First-principles data

When SiSn3Se8 (Cmmm) (at 1 GPa) is calculated with PBEsol, the unit-cell edge length a is 10.36 Å, the lattice constant b is 10.78 Å, the c is 5.324 Å, the density is 5.675 g/cm^3, the mean NN distance is 2.709 Å and the mean distance between the silicon site and the 8 closest atoms is 2.857 Å.
When Ga2AlPAs2 (I-4m2) (-2.4% biaxial strain in the (100) plane) is calculated with PBEsol (remark: without LO-TO splitting), the top zone-centre optical mode is 398 cm-1.
When NbMo2ReS8 (P-6m2) (-1.5% biaxial strain in the (0001) plane) is calculated with PBE+D3(BJ), the cell volume per atom is 17.1 Å3/atom.
When TaRhIr2 (P4/mmm) is calculated with PBEsol, the resistivity–mean free path product in the basal plane is 11.16 10⁻¹⁶ Ω m² and the product of resistivity and electron mean free path along the c direction is 12.97 10⁻¹⁶ Ω m².
When Ge2SbGaTe5 (P3m1) (-1.5% biaxial strain in the (0001) plane) is calculated with LDA, the density of states N(E) averaged over approximately E_F ± 0.2 eV is 0.307 states/eV per atom, the ΔE vs. the undeformed cell is 2.986 meV/atom and the average in-plane normal stress (+ tensile, − compressive) is -1.197 GPa.
We ran PBEsol on Si3C2Ge (P3m1) and found that its cell volume per atom is 13.0 Å3/atom.
When CuAl4 (I4/mmm) is calculated with PW91, the density of states N(E) averaged over approximately E_F ± 0.2 eV is 0.344 states/eV per atom.
We ran EAM (force field) on Pt5AgCu3Al3 (P2/m) (remark: doubtful: it relaxed to a cell whose proportions differ from the given one's by over 8%) and found that its softest optical mode frequency at q = 0 (negative if unstable) is 58.25 cm-1.
When Li2TaNbS6 (R3) is calculated with SevenNet-l3i5 (machine-learned potential), the cell volume per atom is 19.4 Å3/atom.
We ran GFN1-xTB (tight binding) on HfZr3Se8 (P-3m1) (+1.6% biaxial strain in the (0001) plane, other dimensions held) (remark: doubtful: it relaxed to a cell whose proportions differ from the given one's by over 8%; without LO-TO splitting) and found that its top zone-centre optical mode is 208 cm-1.
We ran rev-vdW-DF2 on BaSn3O4 (Cm) (at 2 GPa) and found that its electron effective mass m* is 0.42 mₑ.
When CdI2-type platinic oxide (+1.2% biaxial strain in the (0001) plane) is calculated with LDA, the ΔE vs. the undeformed cell is 4.601 meV/atom and the average in-plane normal stress (+ tensile, − compressive) is 5.720 GPa.
When cubic SnTiO3 (Pm-3m) is calculated with WC, the heat of formation is -2.29 eV/atom.
We ran LDA on L12 Fe3Ni (on the lattice of Fe3Pt) (remark: doubtful: the cells may be in different spin or electronic states, so their differences needn't come from the stated change) and found that its net magnetic moment μ is 1.43 μ_B/atom.
When Au3CuIn4 (P2/m) is calculated with PBEsol, the density of states N(E) averaged over approximately E_F ± 0.2 eV is 0.422 states/eV per atom.
When ZrTiSi4 (Amm2) is calculated with PBEsol, the density of states N(E) averaged over approximately E_F ± 0.2 eV is 0.229 states/eV per atom.
When monoclinic Ni4B3 (-3% biaxial strain in the (100) plane) is calculated with PBE, the cell volume per atom is 8.2 Å3/atom. Experimentally, unstrained Ni4B3 (C2/c) has a volume of 8.52 Å³/atom (diffraction).
When Sr2HfSnO6 (Fm-3m) is calculated with r2SCAN+D3(BJ)-ATM, the softest optical mode frequency at q = 0 (negative if unstable) is -161.8 cm-1, the mean electronic dielectric constant ε_∞ is 3.886, the polarization-averaged long-wavelength refractive index is 1.971 and the signed birefringence (n_ε − n_ω) is 0.000.
When NbSiC2 (P63mc) is calculated with SevenNet-0 (machine-learned potential) (remark: doubtful: it relaxed to a cell whose proportions differ from the given one's by over 8%; without LO-TO splitting), the top zone-centre optical mode is 782 cm-1.
We ran PBEsol on Zn4S3Se (P3m1) (+1.5% biaxial strain in the (0001) plane, other dimensions held) and found that its mean NN distance is 2.352 Å, its shortest bond length from Zn to its first coordination sphere is 2.333 Å and its first-shell Zn bond distance (max.) is 2.455 Å.
When Cr2PAs (Pmn21) (+3% uniaxial strain along [010]) is calculated with LDA, the net magnetic moment μ is 0.44 μ_B/atom.
When NbTi2VS8 (P2/m) is calculated with LDA (remark: doubtful: it includes the strain energy of another functional's geometry), the heat of formation is -1.31 eV/atom.
When A15 Mo3Ga (-0.75% uniaxial strain along [001]) is calculated with PET-OMat-S (machine-learned potential), the ΔE vs. the undeformed cell is 0.978 meV/atom and the uniaxial stress (+ tensile, − compressive) is -2.729 GPa.
When ZnMn2Se4 (Fd-3m) is calculated with PBEsol, the net magnetic moment μ is 1.06 μ_B/atom.